First-principles data

| crystal | space group | case | measured | theory | remark | result |
|---|---|---|---|---|---|---|
| hexagonal YMgGa | P63mc, no. 186 | at 4 GPa | YMgGa (P-62m) at ambient pressure: volume 22.47 Å³/atom (293 K, diffraction) | r2SCAN+SOC | - | V/N 21 Å^3/atom |
| orthorhombic CsRb2LiF4 | Imm2, no. 44 | - | - | PBE0 | - | frequency of the lowest Γ-point optical mode (negative values denote imaginary frequencies) 34.12 cm^-1 |
| orthorhombic Mg2LaZnHg | Cmcm, no. 63 | - | - | r2SCAN | - | V/N 24 Å^3/atom |
| trigonal Ge5SnS5Te | P3m1, no. 156 | - | - | rVV10 | without LO-TO splitting | highest optical phonon frequency at Γ 281 cm^-1 |
| ZrMoSe4 | P-6m2 | - | - | LDA | - | stiffness matrix element C44 7.87 GPa; VRH Poisson's ratio 0.314 |
| rhombohedral Ba4TeSe3 | R-3m, no. 166 | - | - | TASK | - | computed lowest direct bandgap 3.416 eV |
| monoclinic Ag4C2S3O3 | Pm, no. 6 | - | - | LDA | doubtful: it includes the strain energy of another functional's geometry | formation enthalpy -0.4 eV/atom |
| trigonal BaAl2SiSn | P3m1, no. 156 | - | - | LDA | - | formation enthalpy -0.3 eV/atom |
| rhombohedral Sc2Co3Ga | R-3m, no. 166 | -1% uniaxial strain along [1-100] | - | PBEsol | - | frequency of the lowest Γ-point optical mode (negative values denote imaginary frequencies) 96.31 cm^-1 |
| tetragonal TlInSeBr6 | I-4, no. 82 | - | - | r2SCAN | - | me* 0.49 m0 |
| trigonal ZrTi2Os3 | P-3m1, no. 164 | - | - | r2SCAN | doubtful: it includes the strain energy of another functional's geometry | formation enthalpy -0.7 eV/atom |
| orthorhombic HfZr2CN2 | Immm, no. 71 | - | - | r2SCAN | - | electron-phonon resistivity at 300 K 13 micro-ohm cm |